Simulation summary

Crystal, Space group, Case, experimental value, Functional, Remark, Formation energy from the elements [eV per atom]
monoclinic Ge2 Pt1 Zr2, #12, -, -, SevenNet-0 (machine-learned potential), -, -0.90
monoclinic ordered CrIn₂Se₃.₅S₀.₅, #8, -, -, PET-OMat-S (machine-learned potential), -, -0.49
rhombohedral O8 Sr3 Ta2, #166, -, -, HSE06, -, -3.07
monoclinic Fe1 Ni1 Se4, #12, "nanosheet, 1 layer", -, r2SCAN, doubtful: it includes the strain energy of another functional's geometry, -0.24
orthorhombic Cr1 Mo3 Ti2 V10, #47, -, -, PET-OMat-S (machine-learned potential), -, -0.01
ScFe2Pt9, P4/mmm, -, -, PBEsol, not the ground state, -0.46
Ba2CaLa3Ge3Sn3, C2, -, -, HSE06, doubtful: it includes the strain energy of another functional's geometry, -0.72
Ta5WPt2, P-4m2, -, -, HSE06, doubtful: it includes the strain energy of another functional's geometry, -0.43
hexagonal C6 Mo1 Nb5, #189, -, -, HSE06, -, -0.20
orthorhombic ordered In₀.₂Al₀.₈As₀.₂P₀.₈, #44, -, -, PBEsol, -, -0.47
monoclinic Al4 Ga1 In1 P2 Sb4, #8, -, -, MS-PBEl, -, -0.26
triclinic Hf4 S3 Zr2, #2, -, -, HSE06, -, -1.17
Be2HgZnS4, Cm, -, -, r2SCAN-L, doubtful: it includes the strain energy of another functional's geometry, -0.76
Au2AgInSb, P3m1, -, -, LDA, doubtful: it includes the strain energy of another functional's geometry, -0.01
orthorhombic Cu5 Mg1 Sc6, #65, -, -, r2SCAN, -, -0.22
cubic Ag3 Au1 Se2, #214, -, "formation enthalpy = -77 kJ/mol (at 298 K, by galvanic cell measurements)", mBEEF, doubtful: it includes the strain energy of another functional's geometry, -0.10
monoclinic C1 Ge4, #12, -, -, PBEsol, -, 0.37
monoclinic Ca3 Ga2 Pt4, #12, -, -, WC, doubtful: it includes the strain energy of another functional's geometry, -0.88
monoclinic Ga1 Ir1 O6 Sr2, #12, -, -, r2SCAN, -, -2.16
MgAg3Zn3, P63/m, -, -, LDA, doubtful: it includes the strain energy of another functional's geometry, -0.11
monoclinic ordered Ga₀.₅Al₀.₂₅In₀.₂₅As₀.₅Sb₀.₅, #12, -, -, vdW-DF-C09, doubtful: it includes the strain energy of another functional's geometry, -0.02
monoclinic Co1 Mn1 O4, #12, "nanosheet, 1 layer", -, r2SCAN, doubtful: it includes the strain energy of another functional's geometry, -1.45
cubic Bi2 Ni1, #205, -, -, HSE06, doubtful: it includes the strain energy of another functional's geometry, -0.01
Cu2SnP2, P-3m1, -, -, SevenNet-0 (machine-learned potential), -, -0.05
rhombohedral ordered Zr₀.₇₅Ti₀.₂₅Te₂, #166, -, -, rVV10, -, -0.77
orthorhombic Ge1 Pd1 Se1, #29, -, -, PBEsol, -, -0.46
BaGa4Al3, P4/mmm, -, -, PBEsol+D3(BJ), -, -0.22
rhombohedral As1 C1 Ti2, #166, -, -, r2SCAN+SOC, doubtful: it includes the strain energy of another functional's geometry, -0.97
Pt5Al, Cmmm, -, -, HSE06, doubtful: it includes the strain energy of another functional's geometry, -0.58
SrGaAlSe4, P4/nbm, -, -, PET-OMat-S (machine-learned potential), -, -1.16
tetragonal Al1 Ru5 Ti4, #123, -, -, HSE06, doubtful: it includes the strain energy of another functional's geometry, -1.03
hexagonal Au2 In3, #194, -, -, HSE06, doubtful: it includes the strain energy of another functional's geometry, -0.25